compound  space group  system  method  remark  result  observed
Al₆PAs₃Sb₂  Cm, monoclinic  -  PBE  -  shortest Sb–X distance (X in the first shell) 2.632 Å; maximum distance from Sb to its first-shell neighbors 2.682 Å  -
rock-salt CaO  -  +3% (001) biaxial strain  PBEsol+D4  -  calculated band-gap energy 3.39 eV  unstrained CaO (Fm-3m): band gap 6.9 eV (direct, optical)
Sr2PbTiO6  P4mm  -  PBE  -  average volume per atom 15.1 Å3/atom  -
Pt₂CoNiSi₄  Pm, monoclinic  -  PBEsol  -  total density of states (TDOS) at E_F 0.291 states/eV per atom  -
WP  P-6m2, hexagonal  -  PBEsol  -  ΔE_f -0.49 eV atom⁻¹  -
Ti2Nb2Co5Ni  P4/mmm  -0.75% uniaxial strain along [110]  PBE  -  average volume per atom 13.2 Å3/atom  -
Pb₃N₂P₂  Pm, monoclinic  -  MACE-MPA-0 (machine-learned potential)  doubtful: it relaxed to a cell whose proportions differ from the given one's by over 8%  ΔE_f 0.62 eV atom⁻¹  -
A15 Nb3Ga  Pm-3n  -  r²SCAN+rVV10  doubtful: it includes the strain energy of another functional's geometry  ΔE_f -0.23 eV atom⁻¹  -
In6P5As  P3m1  -  PET-MAD-S 1.6 (machine-learned potential)  without LO-TO splitting  ω_max(Γ) 334 1/cm  -
TiSiO4  F-43m  -  LDA  without LO-TO splitting  ω_max(Γ) 1087 1/cm  -
Cs3TaNb2O9  P4mm  -  MACE-MPA-0+D3(BJ) (machine-learned potential)  -  average volume per atom 18.7 Å3/atom  -
Cu₃Se₂  P-42₁m, tetragonal  +0.75% (001) biaxial strain  PET-OMat-S (machine-learned potential)  -  average volume per atom 17.8 Å3/atom  unstrained Cu3Se2 (P-421m): volume 17.54 Å³/atom (diffraction)
InGa₂N₃  Imm2, orthorhombic  -  PBE+D3  -  ΔE_f -0.34 eV atom⁻¹  -
Ti₃ReS₈  P-6m2, hexagonal  at p = 0.5 GPa  r2SCAN  -  mean density of states in a window of roughly ±0.4 eV centred on E_F 0.338 states/eV per atom  -
ordered Ga₀.₇₅Al₀.₂₅N  P3m1, trigonal  -  PBEsol  -  average volume per atom 11.1 Å3/atom  -
Nb₃WNi₄Si₄  Pm, monoclinic  -0.8% (001) biaxial strain  PET-MAD-S 1.6 (machine-learned potential)  -  average volume per atom 13.0 Å3/atom  -